[PET-MAD-S 1.6 (machine-learned potential)] monoclinic Bi2Se3 (space group P21/m), -4.5% (100) biaxial strain: atomic volume = 30.7 Å³ per atom [measured: unstrained Bi2Se3 (R-3m): volume = 28.38 Å³/atom (diffraction)]
[r²SCAN] triclinic AgSb3S6 (space group P-1), fixed AgBi3S6 cell: mean NN distance = 2.553 Å, mean first-shell distance at the Sb site = 2.865 Å